Computed values

- KBe2BO3F2 (R32): DFT (PBEsol) average volume per atom 11.8 Å^3/atom; vs lab value: volume = 11.78 Å³/atom (diffraction)
- Hg5S4Se (No. 44): PET-OMat-S (machine-learned potential) average volume per atom 27.7 Å^3/atom
- GaInCd3MgCa6 (No. 107): r2SCAN+D3(BJ) average volume per atom 27.0 Å^3/atom
- Sr4SiGeO8 (F222): rigid-ion Morse (force field) average volume per atom 16.2 Å^3/atom
- Ni2FeMgC (No. 123), -1% axial strain in the [100] direction: DFT (r2SCAN) (remark: doubtful) average volume per atom 11.1 Å^3/atom
- CuSi2 (No. 225): OFR2 average volume per atom 14.7 Å^3/atom
- GeSi2 (No. 156), -2.4% axial strain in the [0001] direction: DFT (PBEsol) average volume per atom 20.5 Å^3/atom
- Hf3ZrCN3 (P3m1): PET-OMat-S (machine-learned potential) average volume per atom 12.1 Å^3/atom
- VTi2Si2 (No. 127): DFT (PBEsol) average volume per atom 14.2 Å^3/atom
- NbF4 (niobium(IV) fluoride) (No. 139), -2% axial strain in the [100] direction: vdW-DF-cx average volume per atom 13.2 Å^3/atom
- BiK2CsF6 (No. 146), at 3 GPa: hybrid DFT (HSE06) average volume per atom 19.9 Å^3/atom
- PtNiAl2 (Fm-3m): DFT (r2SCAN) average volume per atom 13.2 Å^3/atom
- BeTe (beryllium telluride) (No. 136): SevenNet-l3i5 (machine-learned potential) average volume per atom 23.9 Å^3/atom
- InHg2AgSe4 (No. 121), under biaxial strain of -3% in the (001) plane: DFT (r2SCAN) average volume per atom 28.3 Å^3/atom
- Zn2MgBeS4 (No. 111), under biaxial strain of -0.5% in the (100) plane: MS1 average volume per atom 19.0 Å^3/atom
- Ti2TaSb (P4/mmm): DFT-LDA average volume per atom 17.1 Å^3/atom
- GaPt2Sc (No. 194): r2SCAN+SOC average volume per atom 17.0 Å^3/atom
- AlB2-type tantalum diboride: DFT (r2SCAN) average volume per atom 9.1 Å^3/atom; vs lab value: volume = 8.98 Å³/atom (diffraction)
- ZnInScSe3 (No. 63), under biaxial strain of -1% in the (010) plane: r2SCAN+rVV10 average volume per atom 23.8 Å^3/atom
- Li2Bi2O2SSe (P4mm): BEEF-vdW average volume per atom 17.7 Å^3/atom
- Cd2ZnMg3Cl6 (No. 12): DFT (r2SCAN) (remark: doubtful: it relaxed to a cell whose proportions differ from the given one's by over 8%) average volume per atom 27.0 Å^3/atom
- CaNaRb2F6 (No. 225), at 12 GPa: DFT (PBEsol) average volume per atom 14.1 Å^3/atom
- RhP (rhodium monophosphide) (No. 62): DFT (r2SCAN) average volume per atom 13.9 Å^3/atom
- SnPb2STe2 (No. 44): DFT (r2SCAN) average volume per atom 31.5 Å^3/atom